Calculated properties

We ran WC on B1 lead monosulfide (-1.5% equibiaxial strain in (111)) and found that its strain energy per atom is 3.147 meV atom⁻¹ and its mean in-plane normal stress in the tension-positive convention is -1.297 GPa.
When PbTe (P-6m2) is calculated with PBEsol, the Debye temperature derived from elastic moduli is 124.5 K. In experiments on PbTe (Fm-3m), the Debye temperature is 135.9 K (diffraction, average of cation and anion sublattice values from atomic displacements, laboratory powder XRD).
When CdZn2S2Se (I-4m2) is calculated with HSE06@PBE, the calculated energy gap is 2.37 eV.
We ran HSE03 on wurtzite zinc monosulfide and found that its calculated energy gap is 3.32 eV. In experiments on it, the band gap is 3.91 eV (2H, 2 K, gap at Gamma).
When rock-salt titanium(IV) carbide (at 3 GPa) is calculated with PBE, the DOS near EF (about ±0.2 eV) is 0.146 states/eV per atom.
We ran HSE06@PBE on KNa3Br4 (Pm-3m) and found that its calculated energy gap is 5.14 eV.
When rock-salt sodium hydride (at 3 GPa) is calculated with r2SCAN, the calculated energy gap is 4.58 eV.
When Sc2InN3 (I4/mmm) (+2.4% uniaxial strain along [001], other dimensions held) is calculated with TPSS, the calculated energy gap is 0.55 eV.
When TiWRuC (P-6m2, hexagonal) is calculated with PET-OMAD-S (machine-learned potential) (remark: without LO-TO splitting), the top zone-centre optical mode is 691 1/cm.
We ran TPSS on Al3BN2P2 (P-4m2) (+0.8% uniaxial strain along [001]) and found that its calculated energy gap is 0.31 eV.
When Hf3TaC4 (Pm-3m, cubic) is calculated with TPSS (remark: doubtful: it includes the strain energy of another functional's geometry), the mixing energy relative to TaC and HfC in the Fm-3m structure is -23.20 meV atom⁻¹.
We ran RPBE on Li3Al2 (R-3m, rhombohedral) and found that its calculated energy gap is 0.00 eV.
When antifluorite Li2Te (Fm-3m) is calculated with PBEsol, the shear modulus (VRH average) is 18.75 GPa, the VRH Young's modulus is 45.83 GPa, the elastic modulus C11 is 48.21 GPa, the elastic modulus C12 is 17.15 GPa, the elastic modulus C44 is 21.26 GPa and the maximum zone-centre phonon frequency ω_max of the modelled cell is 399.1 1/cm.
We ran r2SCAN on LiGaGe (P63mc) and found that its ΔHf is -0.32 eV/atom.
We ran PET-OMat-S (machine-learned potential) on NbWCo6 (P-6m2, hexagonal) and found that its frequency of the lowest Γ-point optical mode (negative values denote imaginary frequencies) is 113.2 1/cm.
When zinc-blende ZnTe is calculated with PET-OMAD-S (machine-learned potential), the bulk modulus B is 49 GPa. In the lab, it shows a bulk modulus of 52 GPa (zincblende, powder, high-pressure XRD).
We ran GW (G0W0 from PBE) on O3-NaScO2 and found that its calculated energy gap is 6.47 eV.
We ran PBEsol on zinc-blende AlAs (F-43m) (at 2 GPa) and found that its me* is 0.30 m0. In the lab, AlAs (F-43m) at ambient pressure shows an electron mass of 0.71 m_e (density-of-states, X minimum).
We ran PET-OMat-S (machine-learned potential) on elemental lithium (Li) (Im-3m, cubic) (-0.75% equibiaxial strain in (111)) and found that its strain energy per atom is 0.209 meV atom⁻¹ and its mean in-plane normal stress in the tension-positive convention is -0.222 GPa.
When fluorite-type strontium dichloride (+3% (001) biaxial strain, out-of-plane dimension fixed) is calculated with PBEsol, the strain energy per atom is 10.61 meV atom⁻¹ and the mean in-plane normal stress in the tension-positive convention is 2.486 GPa.
We ran PET-OMAD-S (machine-learned potential) on ZrPd2 (I4/mmm, tetragonal) (remark: without LO-TO splitting) and found that its top zone-centre optical mode is 179 1/cm.
We ran PBE on lanthanum oxytelluride (La2O2Te) (I4/mmm, tetragonal) (+4.5% equibiaxial strain in (001)) (remark: doubtful) and found that its me* is 1.79 m0.
When Ga3P2As (P3m1) is calculated with PET-OMAD-S (machine-learned potential), the elastic modulus C44 is 38.07 GPa, the ν_VRH is 0.255, the hardness (Vickers, empirical estimate) is 6.469 GPa, the polycrystalline longitudinal elastic wave velocity vl is 5.340 km s⁻¹, the polycrystalline shear wave velocity is 3.061 km s⁻¹ and the Debye temperature derived from elastic moduli is 367.3 K.
We ran PBEsol on wurtzite magnesium monosulfide and found that its shear modulus (VRH average) is 17.79 GPa, its VRH Young's modulus is 48.39 GPa, its elastic modulus C11 is 84.41 GPa, its elastic modulus C12 is 49.73 GPa and its elastic modulus C13 is 43.62 GPa.